First-principles data

Within HSEsol, Ti2TaMo3 (P4mm) is found to have a theoretical band gap of 0.00 eV.

Experiment gives AgGaSe2 (I-42d) an electronic permittivity of 6.8 (298 K) and a size of the birefringence of 0.033 (at 10600 nm). Experiment gives AgGaSe2 (chalcopyrite, I-42d) a refractive index of 2.57. AgGaSe2 (silver gallium selenide) (P4_2/m, no. 84) was studied in r2SCAN, where its mean electronic relative permittivity equals 4.579, its long-wavelength refractive index (mean over directions) equals 2.140 and its birefringence (extraordinary less ordinary index) equals 0.242.

9R-barium ruthenate (under uniaxial strain of +1.6% in the [0001] direction) was studied in r2SCAN, where its lowest optical phonon at the zone centre (negative if imaginary) equals 60.55 cm⁻¹.

InRhO4 (P2_1/c, no. 14) was studied in MACE-MPA-0 (machine-learned potential), where its volume equals 12.2 Å³ per atom.

CrV4 (I4/m, no. 87) was studied in RPA@r²SCAN, where its energy of formation equals -0.03 eV per atom.

Within r2SCAN, AlMgBa2BO6 (R3m, no. 160) is found to have a hole mass (harmonic mean over directions) of 1.340 m_e and a highest zone-centre vibration of the computed cell of 1159 cm⁻¹.

AgSnCl3 (P1) was studied in SevenNet-l3i5+D3(BJ) (machine-learned potential), where its bulk modulus equals 14 GPa.

SnCaSe2 (P4/mmm, no. 123) was studied in SevenNet-l3i5 (machine-learned potential), where its energy of formation equals -1.21 eV per atom.

MgCd3Se4 (C2/m) was studied in r2SCAN, where its volume equals 22.4 Å³ per atom.

Within LDA, CuAuK2Te2 (C2/m, no. 12) is found to have a theoretical band gap of 1.04 eV.

Zn3YSb3 (P6_3/mmc, no. 194) was studied in SOGGA11, where its density of states within about 0.4 eV of the Fermi level equals 0.144 states/eV per atom.

L12 Pd3Pt (Pm-3m, no. 221) (-2% (001) biaxial strain) was studied in r2SCAN, where its density of states within about 0.2 eV of the Fermi level equals 1.752 states/eV per atom, its energy relative to the unstrained cell equals 6.650 meV/atom and its mean in-plane stress, positive in tension equals -3.898 GPa.

Al2CuMo3 (Amm2, no. 38) was studied in r2SCAN (remark: doubtful: it relaxed to a cell whose proportions differ from the given one's by over 8%), where its theoretical band gap equals 0.00 eV.

Within PBEsol+SOC, SnCsH (P2_1/m, no. 11) is found to have a hole mass (harmonic mean over directions) of 1.111 m_e, a shear modulus (Hill average) of 5.86 GPa, a Young's modulus (Hill average) of 15.10 GPa, a Poisson's ratio (Hill average) of 0.289 and a longitudinal speed of sound in a polycrystal of 2.136 km/s.

Within SevenNet-0 (machine-learned potential), InKO2 (P6_3/mmc, no. 194) is found to have a lowest optical phonon at the zone centre (negative if imaginary) of 45.42 cm⁻¹.

TaIr2In (Fm-3m) was studied in r2SCAN, where its density of states within about 0.2 eV of the Fermi level equals 1.122 states/eV per atom and its mean Fermi velocity equals 2.701 10⁵ m/s.

AuSrAs (P6_3/mmc, no. 194) (fixed SrAgAs cell) was studied in PBEsol (remark: doubtful: differences from other cells or methods may come from unequal k-meshes, smearings or other settings), where its lowest optical phonon at the zone centre (negative if imaginary) equals 50.79 cm⁻¹.

Within HISS+SOC, HfZr2Al (I4/mmm) is found to have a theoretical band gap of 0.00 eV.

ordered InP0.8Sb0.2 (Cm, no. 8) (uniaxial ε_[100] = +3%, ε_⊥ = 0) was studied in Hartree-Fock, where its energy relative to the unstrained cell equals 10.42 meV/atom and its uniaxial stress, positive in tension equals 3.880 GPa.

Within r2SCAN, Au3Ag (Pmm2) (at 1.5 GPa) is found to have a lattice constant a of 2.905 Å, a lattice constant b of 4.788 Å, a lattice constant c of 4.979 Å, a density of 16.75 g/cm³, a mean distance to the nearest neighbour of 2.879 Å and a shortest distance from Au to its first shell of neighbours of 2.877 Å.

Experiment gives GaNi2Mn (Fm-3m) a formation enthalpy of -119.2 kJ/mol (298 K, direct reaction calorimetry). GaNi2Mn (P4/mmm, no. 123) was studied in BLYP (remark: doubtful: it includes the strain energy of another functional's geometry), where its energy of formation equals -0.17 eV per atom.

CrB-type YGe (Cmcm, no. 63) (under uniaxial strain of -3.6% in the [100] direction) was studied in AM05, where its density of states within about 0.2 eV of the Fermi level equals 0.558 states/eV per atom, its mean Fermi velocity equals 4.229 10⁵ m/s and its uniaxial stress, positive in tension equals -4.315 GPa.

Within HSE06, Pt3PdHf4Ge4 (P-43m, no. 215) is found to have a theoretical smallest direct gap of 1.193 eV.

Experimentally, unstrained HfS2 (1T, P-3m1) has a highest zone-centre phonon of 340.2 cm⁻¹ (300 K, Raman scattering). CdI2-type hafnium disulfide (under uniaxial strain of -4.5% in the [11-20] direction) was studied in rev-vdW-DF2 (remark: without LO-TO splitting), where its top optical phonon equals 339 cm⁻¹.